First-principles data

orthorhombic BaFe2S3 (Amm2)
functional: r2SCAN+rVV10
site magnetic moment (max.): 3.08 Bohr magnetons
magnetisation μ0M: 0.00 T
energy gain of the FM state over the most stable alternative spin configuration: -205 meV per magnetic atom
expt.: BaFe2S3 (orthorhombic Cmcm spin ladder): ordered moment 1.29 μB (for Fe, neutron diffraction)

MgMnNi6 (Fm-3m)
functional: r²SCAN
site magnetic moment (max.): 3.44 Bohr magnetons
magnetisation μ0M: 0.82 T
Fermi-level spin polarization magnitude: 29 %
energy gain of the FM state over the most stable alternative spin configuration: 64.3 meV per magnetic atom

CoFeCrO4 (Imma)
functional: r²SCAN
site magnetic moment (max.): 3.57 Bohr magnetons
magnetisation μ0M: 0.16 T
energy gain of the FM state over the most stable alternative spin configuration: -282 meV per magnetic atom
expt.: CoFeCrO4 (spinel, Fd-3m): saturation moment per atom 0.143 μB

tetragonal BaMnRuP2 (P4/mmm)
functional: r²SCAN
site magnetic moment (max.): 3.70 Bohr magnetons
magnetisation μ0M: 0.00 T
Fermi-level spin polarization magnitude: 0.0 %
energy gain of the FM state over the most stable alternative spin configuration: -503 meV per magnetic atom

Nb2FeB2 (Pbam)
functional: r²SCAN
site magnetic moment (max.): 2.39 Bohr magnetons
magnetisation μ0M: 0.00 T
Fermi-level spin polarization magnitude: 0.0 %
energy gain of the FM state over the most stable alternative spin configuration: -32.9 meV per magnetic atom

orthorhombic MoFeB2 (Pnma)
functional: r²SCAN
site magnetic moment (max.): 1.98 Bohr magnetons
magnetisation μ0M: 0.00 T
Fermi-level spin polarization magnitude: 0.0 %
energy gain of the FM state over the most stable alternative spin configuration: -20 meV per magnetic atom

orthorhombic MoI2Cl (Amm2)
functional: r2SCAN+rVV10
site magnetic moment (max.): 1.76 Bohr magnetons
magnetisation μ0M: 0.00 T

cubic K4VI6 (Im-3m)
functional: r2SCAN+rVV10
site magnetic moment (max.): 2.69 Bohr magnetons
magnetisation μ0M: 0.00 T
energy gain of the FM state over the most stable alternative spin configuration: -1 meV per magnetic atom

orthorhombic Cd3MnTe4 (Pmn21)
functional: r2SCAN+rVV10
site magnetic moment (max.): 4.38 Bohr magnetons
magnetisation μ0M: 0.00 T
energy gain of the FM state over the most stable alternative spin configuration: -6 meV per magnetic atom

EuIrIn4 (Cmcm)
functional: r²SCAN
site magnetic moment (max.): 6.83 Bohr magnetons
magnetisation μ0M: 0.00 T
Fermi-level spin polarization magnitude: 0.0 %
energy gain of the FM state over the most stable alternative spin configuration: -11 meV per magnetic atom

rhombohedral K2CrReO6 (R3)
functional: r2SCAN+U
site magnetic moment (max.): 2.39 Bohr magnetons
magnetisation μ0M: 0.00 T
energy gain of the FM state over the most stable alternative spin configuration: -8.5 meV per magnetic atom

hexagonal Cs3Fe2Cl9 (P63/mmc)
functional: r2SCAN+rVV10
site magnetic moment (max.): 3.91 Bohr magnetons
magnetisation μ0M: 0.00 T
energy gain of the FM state over the most stable alternative spin configuration: -4 meV per magnetic atom
expt.: ordered moment 4.23 μB (for Fe, at 1.6 K, by neutron diffraction, on a powder)